Computed values

PdNiSn4 (space group P4/mmm), at 4 GPa
functional: HSEsol
calculated band-gap energy: 0.00 eV

Ca<sub>2</sub>SeH<sub>2</sub> (space group I4/mmm)
functional: PBEsol
calculated band-gap energy: 1.92 eV

SnPbGeTe3 (space group Cc)
functional: GW (G0W0@PBEsol)
calculated band-gap energy: 0.47 eV

BaCu<sub>2</sub>GeSe<sub>4</sub> (space group I222), -1.5% biaxial strain in the (001) plane
functional: PBEsol
calculated band-gap energy: 0.00 eV
experiment: unstrained BaCu2GeSe4 (P31): band gap 1.91 eV (powder, optical)

SnGe<sub>2</sub>Pb<sub>2</sub> (space group Cm)
functional: TPSS
calculated band-gap energy: 0.00 eV

magnesium peroxide (MgO<sub>2</sub>) (space group Pa-3)
functional: RS-DDH
calculated band-gap energy: 8.18 eV
experiment: MgO2 (Pa-3): optical gap 4.41 eV (nanostructure, UV-Vis absorption)

Nb<sub>6</sub>Al<sub>2</sub>InC<sub>3</sub> (space group Cm)
functional: BEEF-vdW
calculated band-gap energy: 0.00 eV

ordered ZnSn0.5Si0.5SbP (space group P1)
functional: B3PW91
calculated band-gap energy: 1.63 eV

TaPd2 (space group Immm), +1.2% biaxial strain in the (001) plane
functional: HSE06
calculated band-gap energy: 0.00 eV

1T-hafnium disulfide (space group P-3m1), +1.5% uniaxial strain along [11-20], other dimensions held
functional: r²SCAN+D3(BJ)
calculated band-gap energy: 1.40 eV
experiment: unstrained HfS2 (P-3m1): band gap 1.96 eV (indirect)

zinc-blende SiGe (space group F-43m)
functional: SOGGA11-X
calculated band-gap energy: 2.76 eV
experiment: Si0.5Ge0.5 (alloy, amorphous): optical gap 1.45 eV (film, hydrogenated a-Si,Ge:H, about 50 at.% Ge, glow discharge, Tauc plot)

Sr<sub>2</sub>BaGa (space group P4mm)
functional: HSE06
calculated band-gap energy: 0.00 eV

CsKScInCl6 (space group R3)
functional: DD-r²SCANH
calculated band-gap energy: 5.20 eV

Sc4Se3SCl4 (space group Fmm2), +1% biaxial strain in the (001) plane
functional: HSE06+D3(BJ)
calculated band-gap energy: 2.39 eV

Mg<sub>2</sub>Zr<sub>2</sub>Zn (space group I4/mmm)
functional: HSE06
calculated band-gap energy: 0.00 eV

Ag<sub>2</sub>CdSiSe<sub>4</sub> (space group Pmn2<sub>1</sub>)
functional: HSE06
calculated band-gap energy: 1.46 eV